Calculated properties

compound & symmetry & system & theory & calculated direct gap E$_g$,dir [eV] & experiment \\
\hline
Hf$_2$ZrTiS$_2$Se$_6$ & No. 8 & +0.75% equibiaxial strain in (100) & r2SCAN+D3(BJ) & 0.333 & - \\
orthorhombic GeS & - & - & HSE06 hybrid DFT & 1.766 & smallest direct gap = 1.6 eV (single crystal, room-temperature absorption) \\
YSeH & P-6m2 & - & PBE0@PBE & 3.490 & - \\
cubic WO$_3$ & - & +2.4% equibiaxial strain in (001) & GW (G0W0@LDA) & 2.073 & unstrained WO3 (P21/c): smallest direct gap = 3.5 eV (direct optical gap, photoelectrochemical) \\